When the (11-20) WTi$_{2}$VC$_{4}$ surface (space group R3m, #160) (6.0 Å thin film) is calculated with HSE12s, the near-Fermi-level density of states (DOS, window half-width ≈ 0.2 eV) is 0.301 states/eV per atom.

We ran r2SCAN on a neutral Nb-on-Sc antisite in Sc2NbZn (space group P4/mmm) (32-atom cell, from the pure elements) and found that its defect formation enthalpy ΔH$_{f}$ is 0.58 eV.

When the (100) TiMnSb surface (space group P4/nmm, #129) (10.2 Å thin film) is calculated with PET-OMat-S (machine-learned potential), the specific surface energy is 1.39 J/m2.

When substitutional lead on the magnesium site in MgLa$_{2}$InN (space group P4/mmm, #123) (substitution level 1/6) is calculated with HSE06, the near-Fermi-level density of states (DOS, window half-width ≈ 0.4 eV) is 0.257 states/eV per atom.

We ran r2SCAN on Ta substituting for Ti (next to 6 Ge, 4 Si, 2 Ti and 2 W) in Ti3WGe4Si4 (space group P2) (1 in 6) and found that its cell length a is 6.040 Å, its cell parameter along the b axis is 4.837 Å, its unit cell dimension c is 6.052 Å, its average of the 14 shortest interatomic distances from the doping site is 2.893 Å and its lattice volume change on a per-atom basis is 0.414 %.

When substitutional platinum on the tantalum site (site 2 of 2) in TaIr (space group Pmma, #51) (substitution level 1/12) is calculated with r2SCAN+SOC (remark: doubtful: it includes the strain energy of another functional's geometry), the substitutional energy is -0.01 eV.

We ran PBEsol on a neutral fluorine vacancy defect in FrRuF$_{6}$ (space group R-3m, #166) (24-atom simulation cell, with respect to the elemental phases) and found that its defect formation enthalpy ΔH$_{f}$ is 3.67 eV.

When a sheet of SnGeSSe3 (space group Cm) (1 layer) is calculated with vdW-DF2 (remark: doubtful), the E$_{vac}$ − E$_{CBM}$ is 5.83 eV.

We ran r2SCAN on Lu$_{4}$Sc$_{2}$IrO$_{12}$ (space group P1, #1) and found that its transverse elastic wave velocity in the polycrystal is 2.966 km/s and its θ$_{D}$ from the mean sound velocity is 427.9 K.

When a neutral gallium vacancy defect in Zn$_{3}$GaAlN$_{4}$ (space group Cc, #9) (36-atom simulation cell, with respect to the elemental phases) is calculated with HSE06 (remark: doubtful: it includes the strain energy of another functional's geometry), the defect formation enthalpy ΔH$_{f}$ is 6.81 eV.

When a neutral sulfur-on-selenium antisite defect (site 8 of 9) in Ti$_{2}$Sn$_{3}$SSe$_{9}$ (space group P1, #1) (30-site supercell) is calculated with rVV10, the mean outward displacement of first-shell atoms from the defect site is -0.053 Å and the maximum host-atom displacement is 0.113 Å.

We ran HSE06 on the (010) La$_{6}$PAs$_{5}$ surface (space group C2/m, #12) (19.4 Å thin film) and found that its calculated band gap E$_{g}$ is 0.00 eV.

When the (110) ScAu surface (space group Pm-3m, #221) (19.0 Å thin film) is calculated with r2SCAN+SOC, the calculated band gap E$_{g}$ is 0.00 eV. Measurements on bulk ScAu (CsCl type, Pm-3m) find a band gap of 0 eV (a metal, no gap).

We ran BEEF-vdW on the (110) CoNiZn$_{2}$ surface (space group Fm-3m, #225) (6.0 Å thin film) (remark: doubtful) and found that its electron work function is 4.83 eV.

We ran N12 on the (110) CsPdBr$_{3}$ surface (space group C2/c, #15) (12.7 Å thin film) and found that its E$_{vac}$ − E$_{CBM}$ is 3.89 eV.

We ran HSE06 on SrCuSF (space group P4/nmm, #129) and found that its calculated E$_{g}$ (direct) is 2.804 eV. When it is measured, the band gap is 3.1 eV.

We ran PBEsol+SOC on the (10-11) Fe$_{3}$Ga$_{2}$ surface (space group R-3m, #166) (6.7 Å thin film) and found that its near-Fermi-level density of states (DOS, window half-width ≈ 0.2 eV) is 0.833 states/eV per atom, its maximum atom-resolved spin moment is 2.699 μ_B and its magnitude of the largest atomic orbital magnetic moment is 0.074 μ_B.

We ran PBEsol on TaRuCo (space group P6$_{3}$/mmc, #194) and found that its second-order elastic constant C$_{33}$ is 497.1 GPa, its second-order elastic constant C$_{44}$ is 75.20 GPa, its Poisson's ratio (Voigt–Reuss–Hill average) is 0.323, its aggregate compressional wave velocity V$_{P}$ is 5.565 km/s, its transverse elastic wave velocity in the polycrystal is 2.849 km/s and its θ$_{D}$ from the mean sound velocity is 399.6 K.

We ran LDA on a (100) slab of CrCo$_{5}$ (≈7-Å-thick layer, film plane {110} in the underlying cubic frame, outermost Co exchanged for Fe) (remark: doubtful) and found that its near-Fermi-level density of states (DOS, window half-width ≈ 0.2 eV) is 1.422 states/eV per atom, its spin polarisation in the vicinity of the Fermi level is -40.52 % and its maximum atom-resolved spin moment is 2.498 μ_B.

We ran MACE-MPA-0 (machine-learned potential) on Hf$_{3}$Zr$_{3}$CoAlIn (space group P-6, #174) and found that its V/N is 20.4 Å3/atom.

When Pb substituting for Al in HfPdAgAl (space group F-43m) (1 in 8) is calculated with r2SCAN, the cell length a is 6.502 Å, the average of the 8 shortest interatomic distances from the doping site is 2.949 Å and the lattice volume change on a per-atom basis is 1.657 %.

When a (100) film of HfMo2Ga2 (about 10 Å thick (on the ordered crystal's own axes)) is calculated with PBEsol, the cell length a is 3.385 Å, the cell parameter along the b axis is 6.850 Å, the average nearest-neighbor distance is 2.565 Å and the thickness between the outermost atoms is 8.912 Å.

When the (10-10) ScHf$_{2}$N$_{3}$ surface (space group P-3m1, #164) (8.2 Å thin film) is calculated with HSE06, the calculated band gap E$_{g}$ is 0.00 eV.

We ran vdW-DF2 on the (010) K$_{2}$S$_{2}$O$_{5}$ surface (space group P2$_{1}$/m, #11) (12.3 Å thin film) and found that its E$_{vac}$ − E$_{CBM}$ is 2.94 eV.